DFT results

According to LDA, In3Ru2Mn (space group P4/mmm) (in the MnCo2In3 lattice) has a computed band gap of 0.00 eV. According to HSE06, Pb2NiBa (space group Cmcm) (ε_[100] = +0.5%, uniaxial) has an atomic volume of 28.2 Å3/atom. At the PET-OMAD-S+D3(BJ) (machine-learned potential) level, SnCdRb2Te4 (space group I-42m) shows a min. optical phonon freq. at Γ (imag. as negative) of 34.94 1/cm. According to rVV10, C18H10S4 (space group P-1) (pressure: 2 GPa) has an atomic volume of 10.7 Å3/atom. At the r²SCAN level, Ta2Ru (space group P-3m1) shows a ρ of 15.71 g/cm3, a mean nearest-neighbour distance of 2.735 Å, an a-axis length of 4.522 Å, a c lattice constant of 5.526 Å and a ⟨d⟩ from the Ta site to its 8 NNs of 2.768 Å. At the optB88-vdW level, V6PdPtSi4 (space group Pm) shows a computed band gap of 0.00 eV. According to HSE06, InNi6Sb (space group P4/mmm) has a computed band gap of 0.00 eV. At the MACE-MPA-0 (machine-learned potential) level, MnAg5 (space group Cmmm) (remark: without LO-TO splitting) shows an ω_max(Γ) of 162 1/cm. At the LDA level, silver gallium sulfide (AgGaS2) (space group P3m1) (+3% [11-20] uniaxial strain, lateral dimensions fixed) shows an E_strained − E_unstrained of 5.621 meV per atom and a uniaxial stress σ (positive in tension) of 3.145 GPa. At the HSE06 level, Na3TeF (space group Pm-3m) (+0.5% (001) biaxial strain) shows an electron band mass of 0.25 mₑ. According to r²SCAN, Hg3BeS4 (space group P-43m) has a ρ of 6.788 g/cm3, a mean nearest-neighbour distance of 2.302 Å, an a-axis length of 5.654 Å and a ⟨d⟩ from the Hg site to its 4 NNs of 2.566 Å. According to AK13, beta-tin selenide (+3% (001) biaxial strain) has an electron band mass of 0.27 mₑ. According to PET-MAD-S 1.6 (machine-learned potential), CdAg2SiS3Te (space group Cm) (+0.8% (001) biaxial strain) has an atomic volume of 24.2 Å3/atom. According to PBEsol, SiO2 (space group Ia-3d) (+1.5% biaxial strain in the (111) plane, other dimensions held) (remark: without LO-TO splitting) has an ω_max(Γ) of 1166 1/cm. In experiments on unstrained SiO2 (rutile (stishovite), P42/mnm), the highest zone-centre phonon is 967 cm⁻¹ (Raman scattering). At the r²SCAN level, AlYCO (space group P63mc) shows an enthalpy of formation of -1.91 eV/atom. According to PBEsol, Ni3Pd2Fe3Mn2 (space group P4/mmm) (in the Mn2Fe3Co2Ni3 lattice) has a mean nearest-neighbour distance of 2.400 Å and a ⟨d⟩ from the Pd site to its 12 NNs of 2.520 Å.